Computed values

| formula | symmetry | case | method | remark | result | experiment |
|---|---|---|---|---|---|---|
| scheelite SrWO₄ | - | - | vdW-DF-cx | - | volume per atom 15 A^3/atom | - |
| triclinic CuWO4 | P-1 | - | HSE06+D3 | - | computed band-gap energy 3.5 eV | band gap 2.3 eV |
| Ca₄GdO(BO₃)₃ | No. 8 | - | PBE0 | of the electrons alone, at long wavelengths | refraction index 1.70; refractive index anisotropy (Δn) 0.0347 | size of the birefringence 0.033 (single crystal, at 1064 nm) |
| defect chalcopyrite HgGa₂S₄ | - | - | HSE06 | - | volume per atom 23 A^3/atom | volume 22.21 Å³/atom (diffraction) |
| rock-salt CrN | - | - | RPBE | in the listed cell's axes, as a mean over any domains of the calculated Pmmn structure | elastic stiffness constant C11 498 GPa; elastic stiffness constant C12 100 GPa; elastic stiffness constant C13 100 GPa; elastic stiffness constant C33 498 GPa; elastic stiffness constant C44 126 GPa; elastic stiffness constant C66 126 GPa | CrN (Fm-3m): C11 540 GPa (film, X-ray diffraction strain analysis of a polycrystalline coating) |
| skutterudite CoSb₃ | - | - | BEEF-vdW | without LO-TO splitting | maximum zone-center phonon frequency (no LO-TO splitting) 250 1/cm | highest zone-centre phonon 275 cm⁻¹ (skutterudite, infrared-active Fu mode, far-infrared reflection) |
| SrB₆ | No. 221 | at the HSE06 geometry | G0W0 from HSE06 | - | computed minimum vertical gap between the valence and conduction bands 0.86 eV | band gap 1.15 eV (cubic hexaboride, single crystal, ARPES) |
| K₂Au₂SnS₄ | No. 2 | - | r2SCAN | - | computed minimum vertical gap between the valence and conduction bands 2.28 eV | - |
| Rb₃Sb₂Br₉ | No. 164 | - | PBE0 | - | volume per atom 38 A^3/atom | volume 37.89 Å³/atom (diffraction) |
| hexagonal ReB₂ | No. 194 | - | r2SCANh | - | bulk modulus B_0 365 GPa | bulk modulus 360 GPa (hexagonal ReB2, synchrotron powder XRD in diamond anvil cell) |
| rock-salt BaSe | - | at the r2SCAN+rVV10 geometry | LC-ωPBE | - | computed band-gap energy 7.4 eV | band gap 3.7 eV |
| FeGa₃ | No. 136 | - | AM05 | - | P-wave velocity 5.54 km s⁻¹; transverse elastic wave velocity 3.24 km s⁻¹; Debye temperature 428 K | Debye temperature 382 K (single crystal, calorimetric, T^3 term of heat capacity below 3 K) |
| NaCl | - | - | PBE0 | - | Debye temperature 313 K | Debye temperature 281 K (298 K, calorimetric, room temperature fit) |
| Bi₁₂TiO₂₀ | No. 197 | - | r2SCAN, corrected for spin-orbit coupling | - | ΔE_f -1.3 eV/atom | - |
| L12 ZrRh₃ | No. 221 | - | BEEF-vdW | - | P-wave velocity 5.69 km s⁻¹; transverse elastic wave velocity 3.18 km s⁻¹; Debye temperature 418 K | Debye temperature 436 K (calorimetric) |
| BaTi5O11 | P21/c | - | HSEsol | - | static relative permittivity 41 | static permittivity 41 (ceramic, at 10 GHz, hot pressed) |
| α-quartz-type GaAsO4 | P3121 | - | HSE06 | - | computed minimum vertical gap between the valence and conduction bands 5.54 eV | - |
| Ni3V2O8 | Cmce | - | r2SCAN+rVV10 | - | elastic stiffness constant C33 247 GPa; elastic stiffness constant C44 65.4 GPa; elastic stiffness constant C66 71.6 GPa | - |
| Mo₅Ge₃ | No. 193 | - | BEEF-vdW | - | a-axis length 7.465 Å; cell length c 5.147 Å | - |
| CdCl₂ | No. 166 | - | r2SCAN+D3 | the highest polar mode's | zone-center transverse-optic mode frequency ω_TO 207 1/cm | - |
| B1 CaS | - | - | PBE | - | ΔE_f -2.2 eV/atom | formation enthalpy -478.3 kJ/mol (B1, 298 K) |
| MnSn2 | I4/mcm | - | r2SCAN | - | local spin moment on Mn 3.58 μ_B | ordered moment 2.36 μB (CuAl2 (C16) type, for Mn, 77 K, neutron diffraction) |
| YAlO₃ perovskite | - | - | B3LYP | - | a-axis length 5.377 Å; b-axis length 7.415 Å; cell length c 5.207 Å | a = 5.33, b = 7.37, c = 5.18 Å (on the paper's own axes) |
| brunogeierite (Fe₂GeO₄) | - | - | B3LYP | - | computed band-gap energy 2.5 eV | optical gap 2.3 eV (spinel, single crystal, approximate, optical absorption edge) |
| pyrite-type OsTe₂ | - | - | SCAN | - | ΔE_f -0.1 eV/atom | - |
| MgBr₂ | No. 164 | - | r2SCAN+D4 | - | ΔE_f -1.7 eV/atom | formation enthalpy -524.2 kJ/mol (powder, 298 K, solution calorimetry) |
| T′-Nd2CuO4 | I4/mmm | - | r2SCAN | the highest polar mode's | zone-center transverse-optic mode frequency ω_TO 511 1/cm | - |
| perovskite KMgF₃ | No. 221 | - | HSEsol | - | volume per atom 12 A^3/atom | volume 12.67 Å³/atom (diffraction) |
| monoclinic NaSbS2 | C2/c | - | vdW-DF-cx | - | volume per atom 24 A^3/atom | NaSbS2 (P-1): volume 23.95 Å³/atom (diffraction) |
| alpha-KLuW₂O₈ | - | - | B3LYP | - | maximum Gamma-point phonon wavenumber with the LO-TO correction 945 1/cm | - |
| 2H-WSe₂ | - | - | r2SCAN+D3 | the highest of several in any direction | zone-center LO phonon frequency 310 1/cm | - |
| TmPO₄ | No. 141 | - | revTPSS | - | G (polycrystalline average) 69.2 GPa; isotropic Young's modulus 180 GPa; isotropic Poisson's ratio 0.301; elastic stiffness constant C11 282 GPa; elastic stiffness constant C12 30.3 GPa; elastic stiffness constant C13 98.4 GPa | Young's modulus 162 GPa (polycrystal, 98% dense), Poisson's ratio 0.303 (polycrystal, 98% dense) |